Simulation summary

Q: What does PBEsol give for cubic PtCa₃Sr (space group Pm3̄m)?
A: The density of electronic states g(E) within roughly 0.2 eV on either side of the Fermi level is 0.647 states/eV per atom, the Hill shear modulus is 16.51 GPa, the modulus of elasticity (Hill average) is 41.87 GPa, the C11 is 61.22 GPa, the C12 is 14.50 GPa and the C44 is 13.05 GPa.

Task: estimate the PBEsol result for zinc-blende HgSe (space group F-43m) (-1% uniaxial strain along [111]).
Answer: ΔE vs. the undeformed cell 0.508 meV atom⁻¹ and uniaxial stress σ (positive in tension) -0.561 GPa

Task: estimate the HSE06+D3 result for GeH4 (space group I-43m).
Answer: density ρ 1.617 g/cm^3, average nearest-neighbor distance 1.523 angstrom and average of the 4 shortest interatomic distances from the Ge site 1.523 angstrom

Task: estimate the PBEsol result for monoclinic InBPSb (space group P2₁/m).
Answer: average of the 4 shortest interatomic distances from the B site 2.289 angstrom

Q: What does r2SCAN give for tetragonal In₄AsPSb₂ (space group I4̄) (remark: without LO-TO splitting)?
A: The ω_max(Γ) is 300 cm⁻¹.

Q: What does PBEsol give for monoclinic Cd₂BN₂Cl (space group C2/c)?
A: The hole conductivity effective mass (directional harmonic mean) is 0.984 m0, the Hill shear modulus is 15.74 GPa, the modulus of elasticity (Hill average) is 43.41 GPa, the ν_VRH is 0.380 and the aggregate compressional wave velocity VP is 4.109 km/s.

Task: estimate the r²SCAN-L result for Pt3Mg (space group Pm-3m) (remark: doubtful).
Answer: density of electronic states g(E) within roughly 0.2 eV on either side of the Fermi level 1.002 states/eV per atom and ⟨vF⟩ 3.939 10⁵ m/s

Task: estimate the LDA result for orthorhombic Zn₂Zr₂CdMg (space group Imma) (remark: doubtful: it includes the strain energy of another functional's geometry).
Answer: formation energy -0.14 eV/atom

Task: estimate the HSE06 result for Sr2Ca2Bi2S (space group I4/mmm) (-4.5% uniaxial strain along [001]).
Answer: wavenumber of the lowest-lying optical phonon at the Brillouin zone centre (negative if imaginary) 35.85 cm⁻¹

Q: What does PET-MAD-S 1.6 (machine-learned potential) give for monoclinic WO3 (space group P21/c) (+3% uniaxial strain along [010])?
A: The volume per atom is 14.0 Å³/atom.
Measurements on unstrained WO3 (P21/c) find a volume of 13.22 Å³/atom (diffraction).

Task: estimate the r2SCAN result for orthorhombic AuCuPd₂V₆ (space group Amm2) (-3% axial strain along [001] at fixed cross-section).
Answer: wavenumber of the lowest-lying optical phonon at the Brillouin zone centre (negative if imaginary) 71.55 cm⁻¹

Q: What does Stillinger-Weber (force field) give for orthorhombic Zn₅S₃SeTe (space group Imm2)?
A: The bulk modulus B is 89 GPa.